Q: What does DFT-HSE06 give for CdMgGe₂As₄ (I-4) (at 1 GPa)?
A: The V/N is 24.6 A^3/atom.

Task: estimate the rev-vdW-DF2 result for Hf₃Se₄Te₂ (P-3m1).
Answer: V/N 27.2 A^3/atom

Task: estimate the rVV10 result for PbCaCl₂I₂ (P-1).
Answer: V/N 35.8 A^3/atom

Task: estimate the DFT-PBEsol result for GaAl₃Fe₄Ge₄ (I4mm).
Answer: V/N 14.0 A^3/atom

Q: What does r²SCAN+D3(BJ) give for Hg₅CdS₂Se₄ (P1)?
A: The V/N is 27.8 A^3/atom.

Q: What does MACE-MPA-0+D3(BJ) (machine-learned potential) give for GaYO₂S (P4mm)?
A: The V/N is 15.3 A^3/atom.

Task: estimate the DFT-r2SCAN result for BaAgCuSi (R3m).
Answer: V/N 23.2 A^3/atom

Task: estimate the DFT-HSE06 result for Au₄Ge₄Bi₃Sb (P3m1).
Answer: V/N 23.1 A^3/atom

Task: estimate the DFT-r2SCAN result for ordered Sn₀.₂Si₀.₈ (Imm2).
Answer: V/N 22.7 A^3/atom

Task: estimate the DFT-PBEsol result for InScY₂N₄ (Cmmm) (+1.2% biaxial strain in the (001) plane).
Answer: V/N 13.4 A^3/atom

Measurements on SnZnCa (P63mc) at ambient pressure find a volume of 23.86 Å³/atom (diffraction).
Task: estimate the DFT-r2SCAN result for SnZnCa (P6₃mc) (at 0.5 GPa).
Answer: V/N 23.4 A^3/atom

Task: estimate the MACE-MPA-0 (machine-learned potential) result for TaSi₃CGe₃ (R3m).
Answer: V/N 19.0 A^3/atom